{"formula": "ZrTiTa2Si2", "sg": "Amm2", "case": "at 12 GPa", "xc": "DFT (LDA)", "atomic volume [Å³ per atom]": 15.2}
{"formula": "BaC₂", "sg": "C2/c, No. 15", "xc": "PET-OMAD-S (machine-learned potential)", "relative energy vs. the I4/mmm polymorph [meV/atom]": -19.92}
{"formula": "Y2Si3O9", "sg": "P63/mcm", "case": "on the lattice of La2Si3O9", "xc": "DFT-PBE", "me* [mₑ]": 0.63}
{"formula": "K₃Cl₂Br", "sg": "P3̄m1, No. 164", "case": "+2% biaxial strain in (0001), no Poisson relaxation", "xc": "SCAN", "me* [mₑ]": 0.39}
{"formula": "ordered CsCdSbSe₀.₅S₂.₅", "sg": "Cm, No. 8", "xc": "DFT (LDA)", "E_f [eV per atom]": -0.72}
{"formula": "Sb₂Te₃", "case": "2D form", "xc": "BLYP", "remark": "without LO-TO splitting", "maximum zone-center phonon frequency (no LO-TO splitting) [1/cm]": 155}
{"formula": "Bi₂LaLi₃", "sg": "P3̄m1, No. 164", "case": "+2% biaxial strain in (0001), no Poisson relaxation", "xc": "RPBE", "remark": "without LO-TO splitting", "maximum zone-center phonon frequency (no LO-TO splitting) [1/cm]": 310}
{"formula": "Fe₆TeSe₅", "sg": "R3, No. 146", "case": "external pressure of 8 GPa", "xc": "DFT-PBE", "remark": "doubtful", "unit-cell parameter c [Å]": 17.30, "minimum first-shell distance around Te [Å]": 2.740, "distance from tellurium to the furthest atom in its first coordination sphere [Å]": 2.741}
{"formula": "Ti₂BiLiO₆", "sg": "R3, No. 146", "xc": "hybrid DFT (HSE06)", "theoretical band-gap energy [eV]": 4.00}
{"formula": "ordered W₀.₅Mo₀.₅Si₂", "sg": "C2/m, No. 12", "case": "shear strain of +1.5% between the [001] and [010] directions", "xc": "PW91", "N(E) within ~0.2 eV of EF [states/eV per atom]": 0.081}
{"formula": "AsPS₃", "sg": "C2/m, No. 12", "xc": "HSE06@PBE", "theoretical Eg^dir [eV]": 1.280}
{"formula": "ordered In₀.₆Ga₀.₄P₀.₆As₀.₄", "sg": "Imm2, No. 44", "case": "under biaxial strain of +0.5% in the (001) plane", "xc": "SevenNet-l3i5 (machine-learned potential)", "ΔE vs. the undeformed cell [meV/atom]": 0.401, "average in-plane stress (tensile positive) [GPa]": 0.505}
{"formula": "PdIrTi₂Si₄", "sg": "Pm, No. 6", "case": "+3% biaxial strain in (001), no Poisson relaxation", "xc": "DFT (r2SCAN)", "remark": "doubtful", "ΔE vs. the undeformed cell [meV/atom]": 23.35}
{"formula": "C₃Si", "sg": "P4̄m2, No. 115", "xc": "RPBE", "remark": "without LO-TO splitting", "maximum zone-center phonon frequency (no LO-TO splitting) [1/cm]": 1027}
{"formula": "Pd₅Ca", "sg": "P6/mmm, No. 191", "case": "under biaxial strain of +0.8% in the (0001) plane", "xc": "SevenNet-0 (machine-learned potential)", "ΔE vs. the undeformed cell [meV/atom]": 1.144, "average in-plane stress (tensile positive) [GPa]": 1.221}
{"formula": "Cu2InN", "sg": "Cmcm", "xc": "PET-MAD-S 1.6 (machine-learned potential)", "atomic volume [Å³ per atom]": 16.7}
{"formula": "Zn₃S₂Te", "sg": "I4̄m2, No. 119", "case": "under biaxial strain of -4.5% in the (001) plane", "xc": "DFT (r2SCAN)", "atomic volume [Å³ per atom]": 21.4}
{"formula": "Sb₂SSeI₂", "case": "2D form", "xc": "PBE+D3(BJ)", "electron affinity (EA) [eV]": 4.34}
{"formula": "LaTiTaO6", "sg": "Pna21", "case": "-2.25% biaxial strain in the (001) plane", "xc": "DFT-PBE", "distance from oxygen to the furthest atom in its first coordination sphere [Å]": 2.151, "relative change in the (001) interplanar spacing [%]": 2.032}
{"formula": "hcp Re", "sg": "P6₃/mmc, No. 194", "xc": "DFT-PBEsol", "N(E) within ~0.2 eV of EF [states/eV per atom]": 0.847, "mean magnitude of the group velocity on the Fermi surface [10⁵ m/s]": 5.542, "direction-averaged Drude plasma frequency [eV]": 7.741, "ωp (basal plane) [eV]": 7.123, "c-axis unscreened plasma energy [eV]": 8.849, "product of resistivity and electron mean free path, averaged over directions [10⁻¹⁶ Ω m²]": 5.833}
{"formula": "BiTeF", "sg": "P6₃mc, No. 186", "xc": "PET-MAD-S 1.6+D3(BJ) (machine-learned potential)", "elastic tensor component C44 [GPa]": 3.61, "νH": 0.345}
{"formula": "NbAsP", "sg": "Cm, No. 8", "case": "external pressure of 12 GPa", "xc": "PET-MAD-S 1.6 (machine-learned potential)", "atomic volume [Å³ per atom]": 15.8}
{"formula": "TiHfZrSr₃O₉", "sg": "Amm2, No. 38", "case": "external pressure of 10 GPa", "xc": "PET-OMAD-S (machine-learned potential)", "atomic volume [Å³ per atom]": 12.5}
{"formula": "ordered In₀.₅Ga₀.₅AlO₃", "sg": "R3, No. 146", "case": "external pressure of 6 GPa", "xc": "PET-OMat-S (machine-learned potential)", "atomic volume [Å³ per atom]": 9.8}
{"formula": "WTiBi₂O₈", "sg": "C2, No. 5", "case": "-1.2% axial strain in the [010] direction", "xc": "PET-OMat-S+D3(BJ) (machine-learned potential)", "ΔE vs. the undeformed cell [meV/atom]": 0.767, "σ (uniaxial, tension positive) [GPa]": -1.626}
{"formula": "Ir₃RhO₈", "sg": "P2/m, No. 10", "xc": "MACE-MPA-0 (machine-learned potential)", "lowest zone-center optical phonon frequency (negative if imaginary) [1/cm]": 98.74}
{"formula": "CrLiS₂", "sg": "C2/m, No. 12", "xc": "DFT-PBEsol", "cell length a [Å]": 5.818, "lattice constant b [Å]": 3.442, "unit-cell parameter c [Å]": 5.958, "D_calc [g/cm^3]": 3.425, "mean nearest-neighbour (NN) spacing [Å]": 2.418, "β (conventional cell) [degrees]": 90.46, "observed": "CrLiS2 (ordered NiAs type, P-3m1): density = 3.26 g/cm³ (X-ray density, X-ray diffraction)"}
{"formula": "Ga2PAs", "sg": "Pm", "xc": "DFT-PBEsol", "theoretical Eg^dir [eV]": 0.989, "observed": "GaP0.5As0.5 (alloy, F-43m): smallest direct gap = 2.04 eV (polycrystal, 1e+17 carriers per cm³, 300 K, electroreflectance)"}
{"formula": "beta-Fe2PO5", "sg": "I41/amd", "case": "-2% biaxial strain in the (001) plane", "xc": "DFT-PBEsol", "relative change in the (001) interplanar spacing [%]": 2.449}
{"formula": "NbW", "sg": "Pm-3m", "xc": "DFT-PBE", "D_calc [g/cm^3]": 13.51, "mean nearest-neighbour (NN) spacing [Å]": 2.806, "cell length a [Å]": 3.240, "shortest W nearest-neighbor distance [Å]": 2.806}
{"formula": "ordered PtGe₀.₅Si₀.₅", "sg": "Pmm2, No. 25", "xc": "PET-OMat-S (machine-learned potential)", "remark": "without LO-TO splitting", "maximum zone-center phonon frequency (no LO-TO splitting) [1/cm]": 341}
{"formula": "PtFe", "sg": "Pm-3m", "xc": "DFT (r2SCAN)", "remark": "not the ground state", "E_f [eV per atom]": -0.18, "observed": "PtFe (P4/mmm): formation enthalpy = -45.9 kJ/mol (give or take 0.02)"}